Calculations on La3Pt3InGaSn (Pm, no. 6) with HSE06 yield a density of states within about 0.4 eV of the Fermi level of 0.486 states/eV per atom.
Calculations on the (100) surface of Cr3Al4 (I4/mmm) (4.5 Å film) with PBEsol (remark: doubtful) yield a surface energy of 2.32 J/m².
With r²SCAN+SOC, we obtain for a Sb_Sn center in YRh2Sn (P6_3/mmc, no. 194) (1 out of 8) (remark: doubtful: it includes the strain energy of another functional's geometry) a substitution energy of -0.30 eV.
Calculations on a Pb_Sn center in BaIn2Ir4Sn4 (I-42m, no. 121) (1 out of 12) with MS1 (remark: doubtful: it includes the strain energy of another functional's geometry) yield a substitution energy of 0.82 eV.
Calculations on a V_F^0 center in Cs2HfF4Cl2 (C2/m, no. 12) (36-site supercell, all Δμ = 0 relative to the elemental phases) with PBEsol yield a formation energy of 6.42 eV.
Calculations on ZrTa2WC4 (C2/m, no. 12) with HSE06 yield a density of states within about 0.4 eV of the Fermi level of 0.288 states/eV per atom.
Calculations on BaHgSe2 (Pmc2_1, no. 26) with DD-r²SCANH yield a calculated widest gap near the Fermi level of 1.860 eV and a calculated gap between filled and empty levels of 1.860 eV. Experimentally, BaHgSe2 (Pmc21) has a band gap of 1.56 eV (optical diffuse reflectance spectroscopy).
With LDA, we obtain for an ultrathin sheet of Sn3ZnO4 (Amm2, no. 38) (1-layer) (remark: doubtful: it includes the strain energy of another functional's geometry) a formation energy of -1.24 eV per atom.
With PBE0, we obtain for an Al_Mg^0 center in Mg2Al2Se3Te2 (P-3m1, no. 164) (calculated in a cell of 36 atoms) (remark: doubtful) a calculated widest gap near the Fermi level of 2.134 eV, a net spin moment of the cell of 0.500 μB and a largest spin moment on one atom of 0.026 μB.
With r²SCAN+SOC, we obtain for Sr3CaRh2Ag2N2 (Fmmm, no. 69) a density of states within about 0.4 eV of the Fermi level of 0.376 states/eV per atom and an energy of mixing from Ca2RhAgN and Sr2RhAgN in the P4/mmm structure of 11.29 meV/atom.
With PBEsol, we obtain for Co substituting for Ni (next to 4 Fe and 8 Ni) in Fe3Pt2Ni7 (P4/mmm) (1 in 28) a density of states within about 0.4 eV of the Fermi level of 0.912 states/eV per atom, a spin polarisation near the Fermi level of -54.51 %, a net spin moment of the cell of 57.96 μB and a largest spin moment on one atom of 3.004 μB.
With LDA, we obtain for MgAgF4 (P21/c) a density of states within about 0.4 eV of the Fermi level of 0.398 states/eV per atom.